[DFT-PBE] PtPdNi2Si4 (Pm), (010) biaxial strain, ε = -3.6%: longest distance from Si to its first shell of neighbours = 2.658 Å, strain normal to the (010) plane = 5.041 %
[CHGNet 0.3.0 (machine-learned potential)] VNbO4 (P-421m), under biaxial strain of -2.4% in the (110) plane, other dimensions fixed: energy relative to the unstrained cell = 20.43 meV/atom, mean in-plane stress, positive in tension = -13.56 GPa
[PBE+D3(BJ)] ZnSnN2 (P3m1): volume = 13.6 Å³ per atom
[DFT-PBE] B33 CuZr: volume = 17.6 Å³ per atom
[GFN1-xTB (tight binding)] hexagonal GaP, under biaxial strain of +1.5% in the (0001) plane, other dimensions fixed: energy relative to the unstrained cell = 5.211 meV/atom, mean in-plane stress, positive in tension = 2.384 GPa
[MACE-MPA-0 (machine-learned potential)] Co3Ti2Si4 (P-3m1): volume = 14.0 Å³ per atom
[GFN1-xTB (tight binding)] ordered Si0.5Sn0.5 (Pmma), (001) biaxial strain, ε = -2.4%: volume = 26.4 Å³ per atom
[PBE+D3(BJ)] Sn4S7Te (P3m1): formation energy = -0.45 eV per atom
[DFT-PBEsol] body-centered cubic Au: density = 19.20 g/cm³, mean distance to the nearest neighbour = 2.808 Å, lattice constant a = 3.242 Å, mean distance from the Au site to its 8 nearest neighbours = 2.808 Å; vs experiment: Au (fcc, Fm-3m): density 19.29 g/cm³ (293 K)
[RPBE] zinc-blende InP (F-43m), -2% uniaxial strain along [111]: volume = 26.7 Å³ per atom; vs experiment: unstrained InP (F-43m): volume 25.27 Å³/atom (diffraction)
[DFT-PBE] PbSi5C5Sn (P3), lattice fixed to that of GeSi5C5Sn: calculated band gap = 1.11 eV
[DFT-r2SCAN] AlN, 2D sheet: ionization energy = 5.55 eV
[DFT-r2SCAN] cubic HfO2 (Fm-3m): formation energy = -3.72 eV per atom; vs experiment: HfO2 (phase not stated): formation enthalpy -271.1 kcal/mol (298 K)
[DFT-PBEsol] NaLiS2 (P3m1): formation energy = -0.88 eV per atom
[DFT-PBEsol] GeSiCS, 2D sheet: calculated smallest direct gap = 1.263 eV
[DFT-PBEsol] Si3Ge2Sn (P3m1), +3.6% biaxial strain in the (0001) plane, other dimensions held (remark: without LO-TO splitting): highest zone-center phonon = 396 cm⁻¹